First-principles data

At the MACE-MPA-0 (machine-learned potential) level, trigonal Ag2MgBaAs2O8 in P-3, no. 147 shows an atomic volume of 14.3 A^3/atom. At the OFR2 level, orthorhombic ScMgNO in Pbcm, no. 57 shows an atomic volume of 12.2 A^3/atom. At the MACE-MPA-0 (machine-learned potential) level, tetragonal FeRu2V5 in I4/mmm, no. 139 (uniaxial [001] strain of -2%) shows an atomic volume of 13.0 A^3/atom. At the r²SCAN+D3(BJ) level, Cu2ZnCdGa2S6 in P1 (+2.4% biaxial strain in the (001) plane) shows an atomic volume of 20.1 A^3/atom. At the PET-MAD-S 1.6 (machine-learned potential) level, monoclinic Zn2Sr3P4 in C2/m, no. 12 shows an atomic volume of 22.8 A^3/atom. At the AM05 level, orthorhombic TiSrO3 in Amm2, no. 38 shows an atomic volume of 11.9 A^3/atom. In experiments on TiSrO3 (Pm-3m), the volume is 11.91 Å³/atom (diffraction). According to rev-vdW-DF2, orthorhombic SnPb2S3 in Amm2, no. 38 (uniaxial [001] strain of -0.5%) has an atomic volume of 25.2 A^3/atom. According to SevenNet-0 (machine-learned potential), orthorhombic NiNbSi in Pnma, no. 62 has an atomic volume of 13.7 A^3/atom. At the PBEsol level, monoclinic Hg5S2Se2Te in C2/m, no. 12 shows an atomic volume of 22.8 A^3/atom. According to EAM (force field), cubic PtW3 in Pm-3n, no. 223 has an atomic volume of 16.6 A^3/atom. At the HSE06 level, trigonal Sn2PbSr3O9 in P-3m1, no. 164 (external pressure of 16 GPa) shows an atomic volume of 12.8 A^3/atom. At the PBEsol level, L10 FePt (remark: not the ground state) shows an atomic volume of 13.3 A^3/atom. As measured, it has a volume of 13.80 Å³/atom (diffraction). According to r2SCAN, orthorhombic TiBaP2 in Cmcm, no. 63 has an atomic volume of 24.5 A^3/atom. At the B1WC level, rhombohedral CdSrSSe in R3m, no. 160 shows an atomic volume of 24.3 A^3/atom. According to vdW-DF2, hexagonal TiSc3P2 in P63/mmc, no. 194 (external pressure of 6 GPa) has an atomic volume of 19.7 A^3/atom. At the r²SCAN+rVV10 level, monoclinic Pt2SnZrSe8 in C2/m, no. 12 shows an atomic volume of 24.2 A^3/atom. According to AM05, tetragonal Zn2Au2La in I4/mmm, no. 139 has an atomic volume of 19.9 A^3/atom. At the HSE06 level, tetragonal SnCo2Pd5 in I4/mmm, no. 139 shows an atomic volume of 15.1 A^3/atom. At the CHGNet 0.3.0 (machine-learned potential) level, trigonal In4Cu3Ni5 in P3m1, no. 156 shows an atomic volume of 14.4 A^3/atom. According to PBEsol, Pt3AuPd2Cu6 in I4mm (+1.5% biaxial strain in the (100) plane) has an atomic volume of 13.5 A^3/atom. At the HSE06 level, monoclinic Zr5Sc in Cm, no. 8 (external pressure of 0.5 GPa) shows an atomic volume of 23.5 A^3/atom. At the MACE-MPA-0 (machine-learned potential) level, rhombohedral AlNi2PtSc4 in R-3m, no. 166 shows an atomic volume of 17.4 A^3/atom. According to MACE-MPA-0 (machine-learned potential), orthorhombic TiAgCu4Co2 in Pmm2, no. 25 has an atomic volume of 13.0 A^3/atom. At the r2SCAN level, tetragonal PdPt5 in P4/mmm, no. 123 shows an atomic volume of 15.2 A^3/atom. According to PBEsol, monoclinic Sn8Rh4LaCa3 in Cm, no. 8 has an atomic volume of 22.0 A^3/atom. At the PET-OMat-S (machine-learned potential) level, orthorhombic GaCo3Ni2 in Cmmm, no. 65 shows an atomic volume of 11.3 A^3/atom. At the PET-OMAD-S (machine-learned potential) level, PtPd3Te2Se6 in P1 shows an atomic volume of 20.5 A^3/atom. According to PBEsol, CrSe in Cmcm has an atomic volume of 17.1 A^3/atom. As measured, CrSe (P63/mmc) has a volume of 17.97 Å³/atom (diffraction). At the r2SCAN level, tetragonal Cu2YGeP in I4mm, no. 107 shows an atomic volume of 15.9 A^3/atom. According to LDA, Sr2HfTiO6 in P4/mmm (at 7.5 GPa) has an atomic volume of 12.1 A^3/atom. According to HSE06, tetragonal Al5As4P in I-4, no. 82 has an atomic volume of 22.3 A^3/atom. At the GAM level, rhombohedral La2MgSiSe6 in R-3, no. 148 shows an atomic volume of 26.1 A^3/atom.